crystal  symmetry  system  method  result  measured
CdGeSb2Te5  P3m1, No. 156  -0.75% biaxial strain in the (0001) plane  rev-vdW-DF2  length of lattice vector a 4.288 Å; unit-cell parameter c 17.04 Å; crystal density 6.527 g/cm^3; average nearest-neighbor distance 3.007 Å; smallest first-neighbour distance of cadmium 3.015 Å; longest center-to-vertex distance in the Cd coordination polyhedron 3.035 Å  -
SnSi2C3  P63mc, No. 186  -  r2SCAN  length of lattice vector a 3.242 Å; unit-cell parameter c 16.04 Å; crystal density 4.798 g/cm^3; average nearest-neighbor distance 1.916 Å  -
GaP (gallium(III) phosphide)  R-3m, No. 166  -0.75% biaxial strain in the (0001) plane  PBEsol  length of lattice vector a 3.799 Å; unit-cell parameter c 19.11 Å; crystal density 4.200 g/cm^3; average nearest-neighbor distance 2.279 Å; smallest first-neighbour distance of gallium 2.357 Å; longest center-to-vertex distance in the Ga coordination polyhedron 2.446 Å  unstrained GaP (F-43m): density = 4.14 g/cm³
Mn3Co3Pt2  P-4m2, No. 115  -  PBE  length of lattice vector a 3.693 Å; unit-cell parameter c 7.628 Å; crystal density 11.68 g/cm^3; average nearest-neighbor distance 2.603 Å; smallest first-neighbour distance of cobalt 2.599 Å; longest center-to-vertex distance in the Co coordination polyhedron 2.706 Å  -
ordered WGe0.5Si1.5  I41md, No. 109  -  r2SCAN  length of lattice vector a 4.587 Å; unit-cell parameter c 15.78 Å; crystal density 10.49 g/cm^3; average nearest-neighbor distance 2.600 Å; smallest first-neighbour distance of silicon 2.568 Å; longest center-to-vertex distance in the Si coordination polyhedron 2.675 Å  -
In2GeSiO7  Cm, No. 8  +1% uniaxial strain along [010]  PBEsol  length of lattice vector a 6.580 Å; unit cell dimension b 8.858 Å; unit-cell parameter c 4.833 Å; crystal density 5.335 g/cm^3; average nearest-neighbor distance 1.765 Å; smallest first-neighbour distance of silicon 1.612 Å  -
ZrSnSe4  -  2D form  PBEsol  length of lattice vector a 3.708 Å; unit cell dimension b 6.697 Å; average nearest-neighbor distance 2.685 Å; vertical height h between the lowest and highest atoms 3.199 Å  -
Sn3GeSi2N8  Pm, No. 6  +3% biaxial strain in the (001) plane  PBEsol  length of lattice vector a 8.416 Å; unit cell dimension b 3.269 Å; unit-cell parameter c 8.175 Å; crystal density 5.061 g/cm^3; average nearest-neighbor distance 1.843 Å; smallest first-neighbour distance of tin 1.988 Å  -
Ti4CN  I-4m2, No. 119  -1% biaxial strain in the (001) plane  PBEsol  length of lattice vector a 4.116 Å; unit-cell parameter c 8.850 Å; crystal density 4.817 g/cm^3; average nearest-neighbor distance 2.058 Å; smallest first-neighbour distance of titanium 2.053 Å; longest center-to-vertex distance in the Ti coordination polyhedron 2.074 Å  -
Cd5HgSe3Te3  Cm, No. 8  -  PBEsol  length of lattice vector a 7.717 Å; unit cell dimension b 13.36 Å; unit-cell parameter c 7.722 Å; crystal density 6.114 g/cm^3; average nearest-neighbor distance 2.682 Å; lattice angle β of the conventional cell 109.5 degrees  -
Mg4NPCl2  I-4m2  -  PBEsol  length of lattice vector a 4.918 Å; unit-cell parameter c 11.22 Å; crystal density 2.607 g/cm^3; average nearest-neighbor distance 2.333 Å  -
raspite (PWO)  -  +1% uniaxial strain along [100]  PBE  length of lattice vector a 5.754 Å; unit cell dimension b 5.066 Å; unit-cell parameter c 13.90 Å; crystal density 7.926 g/cm^3; average nearest-neighbor distance 1.943 Å; smallest first-neighbour distance of tungsten 1.791 Å  PbWO4 (P21/c): a = 5.567, c = 13.577 Å (single crystal, single-crystal X-ray diffraction, on the paper's own axes); unstrained PbWO4 (raspite, monoclinic, P21/c): density = 8.46 g/cm³ (298 K)
ordered Sn0.5Si0.5O2  C2, No. 5  at 2 GPa  PBEsol  length of lattice vector a 5.013 Å; unit cell dimension b 9.145 Å; unit-cell parameter c 8.510 Å; crystal density 3.589 g/cm^3; average nearest-neighbor distance 1.701 Å; smallest first-neighbour distance of oxygen 1.622 Å  -
Ta5NbN6  Imm2, No. 44  +1.6% biaxial strain in the (001) plane  PBE  length of lattice vector a 5.933 Å; unit cell dimension b 9.208 Å; unit-cell parameter c 5.176 Å; crystal density 12.71 g/cm^3; average nearest-neighbor distance 2.099 Å; smallest first-neighbour distance of niobium 2.053 Å  -
HfTaMoC3  C2  -  PBE  length of lattice vector a 5.505 Å; unit cell dimension b 9.520 Å; unit-cell parameter c 3.172 Å; crystal density 12.01 g/cm^3; average nearest-neighbor distance 2.230 Å  -
Tl4NiF7  F-43m  -  PBE+U  length of lattice vector a 10.41 Å  -
LaBiGa2O6  P4/mmm, No. 123  at 2.5 GPa  PBE  length of lattice vector a 3.893 Å; unit-cell parameter c 7.774 Å; crystal density 8.222 g/cm^3; average nearest-neighbor distance 2.104 Å; smallest first-neighbour distance of bismuth 2.753 Å; longest center-to-vertex distance in the Bi coordination polyhedron 2.756 Å  -
GeSb2Se2Te2  R3m  -  rev-vdW-DF2  length of lattice vector a 4.161 Å; unit-cell parameter c 39.88 Å; crystal density 6.074 g/cm^3; average nearest-neighbor distance 2.879 Å; smallest first-neighbour distance of tellurium 2.817 Å; longest center-to-vertex distance in the Te coordination polyhedron 3.186 Å  -
Sc2YN3  I4/mmm, No. 139  -0.8% biaxial strain in the (001) plane  PBEsol  length of lattice vector a 3.248 Å; unit-cell parameter c 13.85 Å; crystal density 5.022 g/cm^3; average nearest-neighbor distance 2.214 Å; smallest first-neighbour distance of yttrium 2.296 Å; longest center-to-vertex distance in the Y coordination polyhedron 2.384 Å  -
Si6C5Ge  P3m1, No. 156  -  rev-vdW-DF2  length of lattice vector a 3.064 Å; unit-cell parameter c 18.17 Å; crystal density 3.386 g/cm^3; average nearest-neighbor distance 1.935 Å  -
ZnSnSb2 (zinc tin antimonide)  I-42d, No. 122  +2.4% biaxial strain in the (001) plane  PBEsol  length of lattice vector a 6.427 Å; unit-cell parameter c 12.30 Å; crystal density 5.589 g/cm^3; average nearest-neighbor distance 2.698 Å; smallest first-neighbour distance of antimony 2.649 Å; longest center-to-vertex distance in the Sb coordination polyhedron 2.845 Å  unstrained ZnSnSb2 (chalcopyrite, I-42d): a = 6.273, c = 12.546 Å (298 K), density = 5.752 g/cm³ (X-ray)
In3ScO6  R3, No. 146  -  PBEsol  length of lattice vector a 5.448 Å; unit-cell parameter c 14.46 Å; crystal density 6.506 g/cm^3; average nearest-neighbor distance 2.098 Å  -
TlAlSb2  P-4m2, No. 115  -  PBEsol  length of lattice vector a 4.520 Å; unit-cell parameter c 6.407 Å; crystal density 6.024 g/cm^3; average nearest-neighbor distance 2.733 Å  -
ordered Ga0.5Al0.5Sb  R3m, No. 160  -1.5% uniaxial strain along [11-20]  PBEsol  length of lattice vector a 4.343 Å; unit-cell parameter c 21.33 Å; crystal density 4.914 g/cm^3; average nearest-neighbor distance 2.647 Å; smallest first-neighbour distance of aluminum 2.651 Å; longest center-to-vertex distance in the Al coordination polyhedron 2.671 Å  -